Computed values

Within r²SCAN, Au2ReMoNb2 in P4mm is found to have an enthalpy of formation of -0.05 eV atom⁻¹.
Within r2SCAN+U, with faces that a learned potential relaxed and DFT didn't, Cr2Li3Na3F12 in Ia-3d is found to have an E_form of a 5 nm particle from MLFF-relaxed slabs not re-relaxed in DFT of -3.074 eV atom⁻¹.
Within r²SCAN, NiHfB2 in Cmcm is found to have a rigidity modulus of 192 GPa and a Young modulus of 460 GPa.
Within r²SCAN, Hf11Sn2N10 in P63/mmc is found to have an enthalpy of formation of -1.67 eV atom⁻¹.
Al5Co3O12 in R3 was studied in r²SCAN, where its enthalpy of formation equals -2.55 eV atom⁻¹.
W8TaInSe6S12 in P63/mmc was studied in r2SCAN+rVV10, where its enthalpy of formation equals -0.80 eV atom⁻¹.
BiCa2Br in C2/c was studied in r²SCAN, where its net magnetic moment μ equals 0.00 μB/atom.
Within r²SCAN, PdLa5Te4 in I4/m is found to have an enthalpy of formation of -1.60 eV atom⁻¹.
Within r²SCAN, karrooite (Ti2MgO5) in Cmcm is found to have a mean linear thermal expansion coefficient at room temperature within the full quasi-harmonic approximation (r2SCAN) of 7.5 ppm/K, an absolute ratio of negative- to positive-Grüneisen mode contributions to thermal expansion at room temperature, calculated with r²SCAN of 5 %, a minimum eigenvalue of the thermal expansion tensor at room temperature calculated with r2SCAN of 3.2 ppm/K and a highest linear thermal expansivity over all directions at room temperature from r2SCAN of 11.0 ppm/K. Experiment gives it a linear thermal expansion coefficient of 10.2 10⁻⁶/K (pseudobrookite, 298 to 873 K, in situ neutron powder diffraction).
GaPt4Ce in Cmmm was studied in r²SCAN, where its ρ_calc equals 15.14 g/cm3, its decomposition energy (negative if stable) equals -27 meV/atom, its cohesive energy of the solid equals 5.87 eV atom⁻¹ and its DOS at the Fermi level equals 0.57 per eV per atom.
Within r2SCAN+rVV10, Li2PaBr6 in Pnnm is found to have a rigidity modulus of 13 GPa and a Young modulus of 32 GPa.
BeSe in P63mc was studied in HSE06+D3, where its computed min. direct gap equals 5.13 eV, its computed fundamental gap including spin–orbit effects equals 3.79 eV, its ρ_calc equals 4.46 g/cm3 and its decomposition energy (negative if stable) equals 8 meV/atom. In the lab, BeSe (F-43m) shows a band gap of 4.0 eV. In the lab, BeSe (zincblende, F-43m) shows a smallest direct gap of 5.5 eV (direct gap at zone centre) and a density of 4.32 g/cm³ (calculated (X-ray) density).
Within r2SCAN+rVV10, InCl in Cmcm is found to have an enthalpy of formation of -1.00 eV atom⁻¹. As measured, InCl (cubic, P213) has a formation enthalpy of -186 kJ/mol.
Within r²SCAN, Ir8Na9O24 in P-1 is found to have a mean atomic volume of 12.3 A^3/atom.
Within RPBE, the Cu5O3(0001) surface in P-3m1 (slab: large) (remark: relaxed again to a c axis 7% longer than its try's) is found to have an energy of oxygen adsorption with the revised Perdew–Burke–Ernzerhof (RPBE) functional of 2.53 eV, an energy of adsorption of OH (GGA-RPBE) of 1.21 eV and a DFT-RPBE adsorption energy of atomic oxygen minus that of OH of 1.32 eV.
Within r²SCAN, Ga2MgGeN4 in I-42m is found to have a mean atomic volume of 11.5 A^3/atom.
Within r²SCAN, Al2Y4O9 in P21/c is found to have a ρ_calc of 4.51 g/cm3, a decomposition energy (negative if stable) of 20 meV/atom and a cohesive energy of the solid of 6.98 eV atom⁻¹. Experiment gives Al2Y4O9 (P21/c) a density of 4.497 g/cm³ (ceramic, 99.5% dense, spark plasma sintered at 1800 C, Archimedes).
A helium interstitial in Nb8BaO14 in Pbam was studied in r²SCAN, where its single-atom helium binding energy in the host equals -1.16 eV, its ΔV_rel(He_i) equals 3.0 Å³ and its net spin moment change of the simulation cell after inserting one helium atom equals 0.00 μB.
Interstitial H in MgWN2 in P63/mmc was studied in r²SCAN, where its ΔV_rel(H_i) equals 4.4 Å³ and its net spin moment change of the simulation cell after inserting one hydrogen atom equals 0.00 μB.
Within r2SCAN+rVV10, Bi2Sr3O in Cmcm is found to have a rigidity modulus of 23 GPa and a Young modulus of 59 GPa.
Ti9Si12Se2S in Pmmn was studied in r²SCAN, where its computed band gap equals 0.00 eV.
NbSc4C4Br in R-3m was studied in r²SCAN, where its computed band gap equals 0.00 eV.
NiZrGe in Pnma was studied in r²SCAN, where its mean atomic volume equals 15.5 A^3/atom.
Within HSE, WMnAcKO6 in Pc is found to have a mean atomic volume of 13.2 A^3/atom.
YLaO2 in P4mm was studied in r²SCAN, where its ρ_calc equals 4.54 g/cm3, its decomposition energy (negative if stable) equals 73 meV/atom, its cohesive energy of the solid equals 6.55 eV atom⁻¹ and its DOS at the Fermi level equals 0.26 per eV per atom.
InDy3Se6 in Pnnm was studied in r²SCAN, where its rigidity modulus equals 35 GPa and its Young modulus equals 90 GPa.
Ti12Cr3CuC14 in I4/m (no spin) was studied in r²SCAN, where its enthalpy of formation equals -0.64 eV atom⁻¹.
Within r²SCAN, the ReW3Zr2(02-21) surface in R-3m is found to have a surface formation energy of 3.16 J m⁻².
Within r²SCAN, BiY2Sb in R-3m is found to have a mean E_vac for a set of vacancies of 2.75 eV.
Within r2SCAN+rVV10, Zr5Cs4O12 in P63/mmc is found to have a net magnetic moment μ of 0.00 μB/atom.
Within RPBE, the (010) surface of CsBa4Si5 in Cmcm (remark: relaxed again to a b axis 8% longer than its try's) is found to have an energy of oxygen adsorption with the revised Perdew–Burke–Ernzerhof (RPBE) functional of -1.60 eV.
SnAl2BeAs4 in I-4 (temperature: 1200) was studied in PET-MAD, by classical dynamics, where its average linear CTE (300–1200 K, MD with a universal MLIP) equals 8.2 ppm/K.